Simulation summary

TaNbN2 in Imm2 / PET-OMat-S (machine-learned potential) / volume 11 Å³/atom
B2 CoAl in Pm-3m / LDA / volume 11 Å³/atom
Ag3In2CoO6 in C2/m / r²SCAN / volume 13 Å³/atom
rhombohedral Ag5As (silver arsenide) in R32 / PBEsol / volume 17 Å³/atom
triclinic Zr2Br5Cl3 in P1, +2.4% biaxial strain parallel to (010) / LDA / volume 29 Å³/atom
orthorhombic TaRe2Mo2P5 (tantalum rhenium molybdenum phosphide) in Amm2, at 7.5 gigapascals / PET-OMat-S (machine-learned potential) / volume 14 Å³/atom
Ga2AlAs3 in P3m1, P3m1 order with 17% unlike pairs / PBE / volume 24 Å³/atom
zinc-blende AlAs in F-43m, +0.5% biaxial strain in the (001) plane / PBE / volume 24 Å³/atom [measured: unstrained AlAs (F-43m): volume 22.67 Å³/atom (diffraction)]
hexagonal WC (tungsten carbide) in P63mc / PBEsol / volume 12 Å³/atom [measured: WC (P-6m2): volume 10.32 Å³/atom (diffraction)]
monoclinic Fe2RhPtB4 (iron rhodium platinum boride) in Pm / PBEsol / volume 9 Å³/atom
trigonal ZrTa5C6 (zirconium tantalum carbide) in P-3m1, -3% biaxial strain parallel to (0001) / r²SCAN / volume 11 Å³/atom
cubic perovskite CsCaF3 in Pm-3m / SCAN / volume 18 Å³/atom